## strontium chloride(010) in Pnnm, 13.3 Å thick layer
r²SCAN+D3(BJ) results
calculated direct band gap: 5.810 eV
measured: bulk SrCl2 (Fm-3m): band gap 7.5 eV (Cl K and L2)

## rutile germanium dioxide in P4$_2$/mnm
HSE06@PBE results
calculated direct band gap: 3.415 eV
measured: band gap 4.6 eV (rutile)

## lithium niobate-type zinc metagermanate
PBEsol results
calculated direct band gap: 1.699 eV

## rock salt thallium bromide(001), 10.2 Å thick layer
r²SCAN+SOC results
calculated direct band gap: 2.618 eV
measured: bulk TlBr (Pm-3m): smallest direct gap 3.02 eV

## arsenic triselenide in P2$_1$/c, freestanding sheet, 2-layer slab
PBEsol+D3 results
calculated direct band gap: 1.222 eV
measured: bulk As2Se3 (phase not stated): smallest direct gap 2.0 eV (single crystal, 300 K, optical absorption)

## Ga$_2$PSb(11$\bar{2}$0) in P3m1, 4.1 Å thick layer
PBE results
calculated direct band gap: 1.585 eV

## half-Heusler lithium zinc nitride(110), 6.9 Å thick layer
PBE+D3(BJ) results
calculated direct band gap: 0.549 eV
measured: bulk LiZnN (F-43m): band gap 1.98 eV (photoacoustic spectroscopy)

## CuPt-ordered AlGaAs$_2$(11$\bar{2}$0) in R3m, 6.0 Å thick layer
r²SCAN results
calculated direct band gap: 0.668 eV

## CdI2-type hafnium disulfide, freestanding sheet, 3-layer slab
optB86b-vdW results
calculated direct band gap: 1.897 eV

## InGaS$_2$ in P$\bar{3}$m1, freestanding sheet, 1-layer-thick film
PBE0@PBE results
calculated direct band gap: 3.672 eV

## 3R-molybdenum diselenide, freestanding sheet, 1-layer-thick film
LDA results
calculated direct band gap: 1.462 eV
measured: bulk MoSe2 (2H, P63/mmc): smallest direct gap 1.6 eV

## Bi4AsTe4Cl in C2/m, sheet, 2 layers
PBE+D3(BJ) results
remark: doubtful: the gap is so narrow that the bands may be crossed or inverted
calculated direct band gap: 0.152 eV